## As<sub>3</sub>Ca<sub>3</sub>Ga in Pnma
r2SCAN+rVV10 results
density: 4.07 g/cm³
signed distance to the hull of all other phases (positive above): -21 meV atom⁻¹
cohesive energy: 3.91 eV/atom
observed: density 4.02 g/cm³ (orthorhombic, calculated from X-ray cell)

## Ba3Hf2O7 in I4/mmm, (001) surface
the study of adsorption in HSE06 (starting from r2SCAN's structures) results
DFT-HSE06 adsorption energy of atomic fluorine: 0.93 eV

## Bi<sub>2</sub>Sn<sub>3</sub>Te<sub>6</sub> in R-3m
r2SCAN+rVV10 results
bulk elastic modulus: 36 GPa

## GeHfRh (10-10) surface in P-62m
r2SCAN results
surface formation energy: 2.0 J/m²

## BaO<sub>2</sub>Pb in C2/c
r2SCAN results
degree of elongation of the equilibrium particle shape: 1.31
ECS flatness: 1.17
area fraction of the dominant facet family in the Wulff shape: 31 %
surface energy weighted by Wulff facet area fractions: 0.32 J/m²
E<sub>f</sub> of a 5 nm nanoparticle: -1.982 eV/atom
sphericity of the Wulff shape: 0.872

## O<sub>4</sub>RuTa in Cmmm
r2SCAN results
density: 8.47 g/cm³
signed distance to the hull of all other phases (positive above): 114 meV atom⁻¹
cohesive energy: 6.41 eV/atom
density of states at the Fermi level: 0.28 per eV per atom

## Fe<sub>4</sub>O<sub>5</sub> (130) surface in Cmcm
r2SCAN+U results
E<sub>ads</sub>(H<sub>2</sub>O) on a metal or metalloid ion: -0.73 eV
E<sub>ads</sub>(NH<sub>3</sub>) on a metal or metalloid ion: -0.83 eV
adsorption energy difference (H<sub>2</sub>O minus NH<sub>3</sub>) at a metal or metalloid cation site: 0.10 eV

## LaO<sub>4</sub>Y in Cm
r2SCAN results
modulus of rigidity (G): 57 GPa
elastic modulus: 152 GPa

## Be<sub>3</sub>Co<sub>4</sub>Ge (112) surface in P4/mmm, treated as non-magnetic
r2SCAN+rVV10 results
work function: 5.0 eV

## BClGd<sub>4</sub>O<sub>7</sub> in P2<sub>1</sub>/c
r2SCAN results
volume per atom: 15 Å³/atom

## La5HgTe4 in I4/m
r2SCAN+rVV10 results
degree of elongation of the equilibrium particle shape: 1.03
ECS flatness: 1
surface energy weighted by Wulff facet area fractions: 0.67 J/m²
E<sub>f</sub> of a 5 nm nanoparticle: -1.397 eV/atom
sphericity of the Wulff shape: 0.83
contribution of {001} to the surface area of the equilibrium crystal shape (ECS): 33.8 %

## Ag<sub>5</sub>IrSc<sub>6</sub> (021) surface in Cmmm
r2SCAN results
surface formation energy: 1.3 J/m²

## C14 Al<sub>2</sub>Zr (20-21) surface
r2SCAN results
surface formation energy: 1.8 J/m²

## Mg4HgS5 in R3m
r2SCAN, without spin-orbit coupling, over all directions results
conduction-band effective mass: 0.30 m_e

## CHfTa in Pnma
r2SCAN results
density: 13.77 g/cm³
signed distance to the hull of all other phases (positive above): 74 meV atom⁻¹
cohesive energy: 7.99 eV/atom
density of states at the Fermi level: 0.46 per eV per atom

## Ti<sub>35</sub>V in P-6m2
r2SCAN results
magnetic moment: 0.0 Bohr magnetons per atom

## Mg26HgSe27 in Fm-3m
r2SCANh results
formation energy from the elements: -1.4 eV/atom

## OTi<sub>6</sub> (10-10) surface in P-31m
r2SCAN results
work function: 3.2 eV

## MgSi in P2<sub>1</sub>/m, interstitial F atom (F<sub>i</sub>)
r2SCAN results
interstitial fluorine binding energy: 4.00 eV
partial atomic volume of a single added F atom: 10.1 Å^3
net spin moment change of the simulation cell after inserting one fluorine atom: 0.00 Bohr magnetons

## Ag<sub>2</sub>Au<sub>3</sub>Sr<sub>3</sub> in Cmcm
r2SCAN+rVV10 results
bulk elastic modulus: 54 GPa

## RhSnYb in P-62m
r2SCAN+rVV10 results
formation energy from the elements: -0.8 eV/atom

## Fe<sub>4</sub>Ni<sub>5</sub>Zn in C2/m
r2SCAN results
bulk elastic modulus: 179 GPa

## NaO<sub>6</sub>SrWY (001) surface in P2<sub>1</sub>
r2SCAN results
ionization potential: 5.4 eV

## Ca3PI3 in I4132
PBEsol ΔSCF, scaled to measurement results
estimated energy of the first Ce³⁺ 4f–5d absorption band: 2.73 eV